Calculated properties

According to SevenNet-0 (machine-learned potential), MgCd₃S₂Se₂ (Amm2) ((010)-plane biaxial strain: +1.2%) has a V/N of 27.6 Å3/atom. At the rigid-ion Morse (force field) level, Zn₂ScAl₃O₈ (R3̄m) ((0001)-plane biaxial strain: +0.8%) shows a V/N of 10.1 Å3/atom. According to PBEsol, EuNiPdAl₉ (P6̄m2) has a V/N of 17.8 Å3/atom. At the PBE level, Mo₃NiC₃ (Cmcm) shows a V/N of 10.4 Å3/atom. According to SevenNet-l3i5 (machine-learned potential), Al3NSb2 (I-4m2) (remark: doubtful: it relaxed to a cell whose proportions differ from the given one's by over 8%) has a V/N of 21.4 Å3/atom. At the PW91 level, Sn4C3Ge (P3m1) (+0.75% biaxial strain in the (11-20) plane) shows a V/N of 19.6 Å3/atom. At the PET-OMat-S (machine-learned potential) level, Cu₂ZnTiSe₄ (I4̄2m) (under 4 GPa) shows a V/N of 21.3 Å3/atom. According to r2SCAN, VPbS₂ (P6₃/mmc) ((112̄0)-plane biaxial strain: -2%) has a V/N of 19.6 Å3/atom. As measured, unstrained NiFe (P4/mmm) has a volume of 11.49 Å³/atom (diffraction). At the PBEsol level, NiFe (R3̄m) (uniaxial [0001] strain of +0.5%) shows a V/N of 10.8 Å3/atom. Measurements on unstrained FeC2N2S2 (C2/m) find a volume of 16.92 Å³/atom (10 K, diffraction). At the rVV10 level, FeC₂N₂S₂ (P1̄) ((001)-plane biaxial strain: -0.8%) shows a V/N of 15.5 Å3/atom. Experiment gives unstrained BaAg2GeS4 (I-42m) a volume of 23.36 Å³/atom (diffraction). At the PBEsol level, BaAg₂GeS₄ (I4̄2m) ((001)-plane biaxial strain: +2%) shows a V/N of 23.2 Å3/atom. At the PBEsol level, HfOS (hafnium oxysulfide) (P2₁3) ((001)-plane biaxial strain: +1.5%) shows a V/N of 15.1 Å3/atom. When unstrained SnO (P4/nmm) is measured, the volume is 17.46 Å³/atom (diffraction). At the LDA level, romarchite (tin monoxide) ((001)-plane biaxial strain: -1.5%) shows a V/N of 16.3 Å3/atom. At the PBEsol level, Ti₄Co₇Ge₆ (Im3̄m) (under 6 GPa) shows a V/N of 12.4 Å3/atom. According to PBEsol, Ni₂SeS (P6̄m2) has a V/N of 13.8 Å3/atom. According to SevenNet-0 (machine-learned potential), Cu2NbSbO6 (R-3) has a V/N of 11.6 Å3/atom. At the PBE level, TiNb (Pmmn) shows a V/N of 17.9 Å3/atom. At the PBE+D3(BJ) level, MgHg₃S₄ (Amm2) shows a V/N of 25.0 Å3/atom. When unstrained LiNbO3 (R3c) is measured, the volume is 10.61 Å³/atom (293 K, diffraction). According to PET-MAD-S 1.6 (machine-learned potential), LiNbO₃ (lithium niobate) (P2₁/c) (uniaxial [010] strain of -3%) has a V/N of 11.9 Å3/atom. At the PBEsol level, BaFe₂TiO₆ (R3) (uniaxial [0001] strain of +2%) shows a V/N of 11.6 Å3/atom. At the PBEsol level, InBPAs (Pm) shows a V/N of 18.8 Å3/atom. At the revPBE level, Na₂TaNbO₆ (Amm2) shows a V/N of 17.7 Å3/atom. At the PBE level, Zn₃Bi₂ (Pn3̄m) shows a V/N of 28.5 Å3/atom. According to PBE+D3(BJ), AlB₃N₄ (Imm2) (under 4 GPa) has a V/N of 9.4 Å3/atom. Measurements on TaVO5 (Pnma) find a volume of 16.19 Å³/atom (diffraction). At the r2SCAN level, TaVO5 (P21/m) shows a V/N of 12.9 Å3/atom. According to SevenNet-0 (machine-learned potential), PtCoNiSi₆ (I4mm) (under 6 GPa) has a V/N of 13.5 Å3/atom. At the PET-MAD-S 1.6 (machine-learned potential) level, HfZr₄V₂N₇ (Cm) ((001)-plane biaxial strain: -1%) shows a V/N of 11.0 Å3/atom. Experiment gives Rb2MnS2 (Ibam) a volume of 29.44 Å³/atom (diffraction). According to PBE, Rb₂MnS₂ (Ibam) has a V/N of 30.5 Å3/atom. Measurements on unstrained GeO2 (P42/mnm) find a volume of 9.20 Å³/atom (diffraction). At the PBE level, GeO2 (I-4m2) (+1% biaxial strain in the (100) plane) shows a V/N of 18.0 Å3/atom. According to PET-OMAD-S (machine-learned potential), HfTiO₄ (hafnium titanate) (C2/m) ((001)-plane biaxial strain: +0.8%) has a V/N of 12.6 Å3/atom. At the rigid-ion Morse (force field) level, Sr₂ZrTiO₆ (P4/mmm) shows a V/N of 13.3 Å3/atom. According to PET-OMAD-S (machine-learned potential), ZrNbNi₂ (Pm) (uniaxial [010] strain of -1.2%) has a V/N of 15.1 Å3/atom.